Calculated properties

WC-type RuB by optB88-vdW → volume per atom 10.3 Å^3/atom
SnB₂TiS₆ [R3̄, rhombohedral], +1% biaxial strain in the (0001) plane by LDA → volume per atom 18.9 Å^3/atom
V6CuPd [Pm-3] by HSE → volume per atom 13.1 Å^3/atom
W2Mo2SSe7 [P3m1] by rVV10 → volume per atom 21.0 Å^3/atom
ZnPSe3 [R-3] by rVV10 → volume per atom 23.6 Å^3/atom
Rb₂SeCl₆ [Fm3̄m, cubic] by LDA → volume per atom 24.4 Å^3/atom [experiment: volume = 27.59 Å³/atom (diffraction)]
ScRhIn₅ intermetallic [P4/mmm, tetragonal] by PET-OMAD-S (machine-learned potential) → volume per atom 21.3 Å^3/atom
CuAl₃ intermetallic [Pm3̄m, cubic] by PET-OMAD-S (machine-learned potential) → volume per atom 14.7 Å^3/atom